First-principles data

DFT (PBEsol) gives calcium copper selenide (CaCu2Se2) (#164) a harmonic mean of the directional hole effective masses of 0.227 m0.
HSE03 gives P (R-3m) a mean density of states in a window of roughly ±0.2 eV centred on EF of 0.110 states/eV per atom.
r2SCAN meta-GGA gives wurtzite ZnSe (P63mc) (-3% uniaxial strain along [11-20]) a mean atomic volume of 22 Å^3/atom. When unstrained ZnSe (P63mc) is measured, the volume is 22.39 Å³/atom (diffraction).
r2SCAN meta-GGA gives titanium vanadium carbide (Ti2V2C3) (#160) a mean density of states in a window of roughly ±0.2 eV centred on EF of 0.430 states/eV per atom.
HSE06 hybrid DFT predicts that Mg3Al2O6 (R3m) has a mean atomic volume of 10 Å^3/atom.
MACE-MPA-0 (machine-learned potential) gives barium cadmium nitride (Ba2CdN2) (#139) (uniaxial strain ε = +1% along [110]) a strain-induced change in total energy of 0.335 meV per atom and a σ_uniaxial (tensile > 0) of 0.437 GPa.
DFT (PBEsol) predicts that Tl2TeO4 (I4/mmm) has a bulk modulus B0 of 58 GPa.
DFT-LDA predicts that intermetallic Co3Pt (#187) has a net magnetic moment μ of 1.3 μB/atom.
r2SCAN meta-GGA predicts that In3NP2 (#156) (+1.6% (0001) biaxial strain) has a mean atomic volume of 23 Å^3/atom.
DFT-LDA predicts that Zr2Ti2CrN5 (Cm) (spins parallel) has a net magnetic moment μ of 0.2 μB/atom.
DFT (PBEsol) gives SrCaTi4O10 (P1) (-1% biaxial strain in the (100) plane) a mean atomic volume of 13 Å^3/atom.
r2SCAN meta-GGA predicts that Pt2Cu3 (I4/mmm) (on the lattice of Au2Cu3) has a calculated E_gap of 0.0 eV.
HSE06 hybrid DFT predicts that rubidium hafnium sulfide (Rb4HfS4) (#121) has a calculated lowest direct band-gap energy E_dir of 3.412 eV.
PET-OMat-S (machine-learned potential) predicts that AgYS2 (Amm2) has a mean atomic volume of 23 Å^3/atom.
r2SCAN meta-GGA gives NaAlAsH (#186) a c33 of 45.67 GPa, a c44 of 21.83 GPa, a Voigt-Reuss-Hill Poisson ratio ν_VRH of 0.215, a longitudinal sound velocity vl (polycrystalline) of 5.221 km s⁻¹, a transverse elastic wave velocity in the polycrystal of 3.144 km s⁻¹ and a Debye characteristic temperature from elastic data of 390.5 K.
HSE06 hybrid DFT gives Ga3NSb2 (#156) (remark: doubtful: it includes the strain energy of another functional's geometry) a formation energy per atom of 0.2 eV/atom.